{"formula": "SrLaNaSSe2", "sg": "Cmcm", "xc": "DFT (PBEsol)", "static ε_r": 19.4}
{"formula": "clinopyroxene magnesium metagermanate", "xc": "DFT (PBEsol)", "static ε_r": 8.7, "expt.": "MgGeO3 (Pbca): static permittivity = 6.8 (polycrystal, microwave dielectric measurement)"}
{"formula": "RbCsK3F5", "sg": "Cm", "xc": "r2SCAN meta-GGA", "static ε_r": 6.6}
{"formula": "Ba2HFI2", "sg": "P-4m2", "case": "+1.6% uniaxial strain along [110], other dimensions held", "xc": "r2SCAN meta-GGA", "static ε_r": 9.7}
{"formula": "SrMg₂H₆", "sg": "P4/mmm", "case": "under an applied pressure of 12 GPa", "xc": "N12", "static ε_r": 11.1}
{"formula": "NH₄At", "sg": "Imm2", "case": "+1% biaxial strain parallel to (001)", "xc": "N12", "static ε_r": 11.4}
{"formula": "Ba₂Sc₂O₅", "sg": "P4/mmm", "xc": "r²SCAN+D3(BJ)", "static ε_r": 24.5}
{"formula": "2H-ScCuO2", "sg": "P63/mmc", "case": "-1% uniaxial strain along [0001]", "xc": "r2SCAN meta-GGA", "static ε_r": 12.4}
{"formula": "Ca₃PbF₈", "sg": "Pm3̄m", "case": "+0.8% biaxial strain parallel to (001)", "xc": "r2SCAN meta-GGA", "static ε_r": 10.5}
{"formula": "Ag₂SiS₃", "sg": "Cc", "case": "uniaxial strain ∥ [010]: -3%, transverse dimensions constant", "xc": "DFT (PBEsol)", "static ε_r": 10.1}
{"formula": "Ac₄N₂Se₃", "sg": "C2/m", "xc": "r2SCAN meta-GGA", "static ε_r": 17.2}
{"formula": "RbMgH2F", "sg": "P4/mmm", "xc": "PBEsol+D4", "static ε_r": 8.3}
{"formula": "Cs₃Br₂Cl", "sg": "Cmcm", "xc": "r²SCAN+D4", "static ε_r": 5.3}
{"formula": "SrCu₂SiS₄", "sg": "I4̄2m", "case": "+1.2% biaxial strain parallel to (001)", "xc": "DFT (PBEsol)", "remark": "doubtful", "static ε_r": 11.3}
{"formula": "BaGaInS4", "sg": "P4/nbm", "case": "on the lattice of SrGaInS4", "xc": "r2SCAN meta-GGA", "static ε_r": 9.1}
{"formula": "Rb2NaAlF6", "sg": "P-3m1", "xc": "DFT (PBEsol)", "static ε_r": 5.4}
{"formula": "Ba3SiSe5", "sg": "I4/mcm", "xc": "DFT (PBEsol)", "static ε_r": 17.4}
{"formula": "GaAl₃P₂Sb₂", "sg": "P4̄m2", "case": "uniaxial strain ∥ [001]: +2%, transverse dimensions constant", "xc": "r2SCAN meta-GGA", "remark": "doubtful", "static ε_r": 11.8}
{"formula": "Al₅PAsSb₃", "sg": "Imm2", "case": "under an applied pressure of 3 GPa", "xc": "r²SCAN+D3(BJ)", "remark": "doubtful", "static ε_r": 10.8}
{"formula": "potassium hexafluorophosphate (KPF₆)", "sg": "R3̄", "xc": "DFT (PBEsol)", "remark": "doubtful: two programs disagree under PBEsol", "static ε_r": 6.9}
{"formula": "calcium hexafluoroplumbate (CaPbF₆)", "sg": "Fm3̄m", "case": "under an applied pressure of 6 GPa", "xc": "r2SCAN meta-GGA", "static ε_r": 6.0}
{"formula": "Cd2Be2S3Se", "sg": "Amm2", "xc": "DFT (PBEsol)", "static ε_r": 9.5}
{"formula": "K₃HCl₂", "sg": "P3̄m1", "case": "with the lattice vectors of Rb₃HCl₂", "xc": "DFT (PBEsol)", "static ε_r": 11.2}
{"formula": "Mg2Zn3Se3TeS", "sg": "Cm", "xc": "r2SCAN meta-GGA", "static ε_r": 8.6}